Simulation summary

DFT (r2SCAN) run on cubic GeTe in Fm-3m finished: r2SCAN-calculated ε_inf = 88.01 [expt.: GeTe (R3m): electronic permittivity 37 (crystalline, degenerate p-type)]
hybrid DFT (HSE06) run on malayaite (SnCaSiO5) finished: calculated minimum vertical gap between the valence and conduction bands = 5.43 eV, calculated SOC-corrected band gap = 5.33 eV
HSE06+D3 run on Sc2CBr2 in R-3m, no. 166 finished: V/N = 19 A^3/atom
r2SCAN+U run on rhombohedral bismuth iron oxide in R3c, no. 161 finished: phonon mean free path at 50% cumulative lattice thermal conductivity at 300 K (BTE, r2SCAN+U) = 52.5 nm, four-phonon scattering fraction for heat-carrying modes at 300 K from the Boltzmann transport equation with r2SCAN+U = 14.3 %
B3LYP run on Cu2SiSe2S in Cmc2_1, no. 36 finished: ΔH_f = -0.5 eV/atom
DFT (r2SCAN) run on Hf4CN3 in R-3m, no. 166 finished: ΔH_f = -1.7 eV/atom
DFT (r2SCAN) run on Hf2Sb3Te in Cm, no. 8 finished: V/N = 25 A^3/atom
DFT (r2SCAN) run on Ta2B in I4/mcm finished: bulk modulus = 261 GPa
hybrid DFT (HSE06) run on In2SnTe in I-42d (remark: k-mesh untested) finished: a-axis lattice thermal conductivity at 300 K (BTE, HSE06) = 4.13 W m⁻¹ K⁻¹, phononic thermal conductivity κ_ph parallel to the crystallographic b axis at 300 K from the BTE at the HSE06 level = 4.13 W m⁻¹ K⁻¹, lattice part of the thermal conductivity parallel to c at 300 K (Boltzmann transport theory, HSE06 hybrid DFT) = 3.76 W m⁻¹ K⁻¹, average lattice thermal conductivity without isotope scattering at 300 K from the Boltzmann transport equation using HSE06 = 4.04 W m⁻¹ K⁻¹, maximum directional lattice thermal conductivity κ_lat at T = 300 K (BTE with HSE06 force constants) = 4.13 W m⁻¹ K⁻¹
r2SCAN with the gap of HSE06, with independent particles run on RuBiO4 in P2_1/c, no. 14 finished: optical constant k of the film at 248 nm = 1.13, film RI at 248 nm = 2.27
r2SCAN+rVV10 run on Y2GeO5 in C2/c, (20-1) surface finished: ionization potential (IP) = 6.6 eV
revTPSS run on L12 ScPt3 in Pm-3m finished: ΔH_f = -1.0 eV/atom [expt.: formation enthalpy -380 kJ/mol]
DFT (r2SCAN) run on KSrYWO6 in F-43m finished: ρ_calc = 5.81 g cm⁻³, E_hull (compound itself excluded from the hull) = 25 meV/atom, cohesive energy = 6.14 eV/atom
strained cells' levels (r2SCAN, without spin-orbit coupling) run on cubic ruthenium diselenide finished: valence-band deformation potential = 0.4 eV
r2SCAN+U run on V4Ga2O11 in P-1, no. 2 (remark: without LO-TO splitting) finished: highest-frequency Γ mode without LO–TO splitting = 890 1/cm
r2SCAN+U with independent particles and r2SCAN+U's gap, where absorption reaches 1 per μm run on Mo2Mg3O7 in Cc, no. 9 (remark: by direct transitions alone, 0.18 eV above the indirect gap) finished: threshold energy hν for an absorption coefficient of 1 per micron = 1.20 eV
AMSET without the carriers' screening of phonons (r2SCAN's bands fitted to HSE06's, with spin-orbit coupling) run on AgHgTeCl in Pbam finished: hole mobility at p = 10¹⁹ cm⁻³ and 600 K (AMSET) = 7 cm2/V·s
r2SCAN+rVV10, from the optical spectrum run on Y4TeS2 in R-3m, no. 166 finished: Drude plasma frequency = 1.66 eV
r2SCAN+U run on GeVO5P in P-1, no. 2 finished: magnetization M = 0.0 μB per atom
rev-vdW-DF2 run on Nb3Te2 in I4/mmm, no. 139 finished: ΔH_f = -0.3 eV/atom
DFT (r2SCAN) run on zircon-type europium(III) vanadate (remark: the magnetic order is undecided) finished: maximum magnetic moment on an individual atom = 5.93 μB, saturation magnetization = 0.84 T, energy of the lowest non-ferromagnetic order relative to the ferromagnetic state = 0.0 meV per magnetic atom
DFT (r2SCAN) run on K2SnO3 (potassium metastannate) in Pnma, no. 62 finished: V/N = 17 A^3/atom [expt.: volume 17.66 Å³/atom (diffraction)]
r2SCAN+rVV10 run on Hg4In5Te in C2/m finished: V/N = 27 A^3/atom
DFT (r2SCAN) run on CaLaN4 in C2 finished: r2SCAN square-wire resistivity ρ (w = 8 nm, T = 300 K, any SOC correction included) = 31.3 μΩ·cm, r2SCAN Drude scattering time τ of electrons at 300 K, including any SOC correction = 8.8 fs, phonon contribution to the resistivity at 77 K from Ziman's formula with the r2SCAN functional and any spin-orbit coupling (SOC) correction = 2.61 μΩ·cm, plasma frequency (r2SCAN, with any SOC correction) = 4.86 eV, phonon-limited TCR at 300 K (r2SCAN, including any SOC correction) = 0.404 % per K, resistivity anisotropy ρ_max/ρ_min (r2SCAN, with any spin-orbit correction) = 3.72
DFT (r2SCAN) run on Ir2Ac5O12 in C2/m, no. 12 finished: ΔH_f = -2.8 eV/atom
hybrid DFT (HSE06) run on BaZnOS (barium zinc oxysulfide) in Cmcm, no. 63 finished: maximum directional lattice thermal conductivity κ_lat at T = 300 K (BTE with HSE06 force constants) = 3.15 W m⁻¹ K⁻¹
r2SCAN+rVV10 run on Sn2HgBa in Cmcm, no. 63 finished: V/N = 31 A^3/atom
DFT (r2SCAN) run on Zr2Cd3 in I4/mmm finished: ρ_calc = 8.07 g cm⁻³, E_hull (compound itself excluded from the hull) = 2 meV/atom, cohesive energy = 3.06 eV/atom, density of states at the Fermi energy = 0.53 per eV per atom
DFT (r2SCAN) run on ScY2Te4 in C2/m, no. 12 finished: ΔH_f = -1.6 eV/atom
an optimally tuned hybrid (PBE-based, with a spin-orbit correction) run on ScRbO2 in R-3m, no. 166 finished: calculated difference between the minimum direct gap and the fundamental gap with the optimally tuned hybrid functional = 0.43 eV
r2SCAN+U run on CsMn2V2O7Cl in Pma2 finished: calculated energy band gap = 2.2 eV
hybrid DFT (HSE06) run on In3AsSe2S in Cm, no. 8, carriers: holes finished: smallest principal hole effective mass (HSE06) = 0.23 m0, HSE06 hole effective mass along the heaviest direction = 9.32 m0, assured DOS mass m_d* for holes from HSE06 = 1.32 m0, N_v*K* for holes (HSE06) = 5.2, assured N_v*K* for holes (HSE06) = 4.1, smallest HSE06-calculated vertical energy distance from the hole band to the next band near the VB edge = 0.28 eV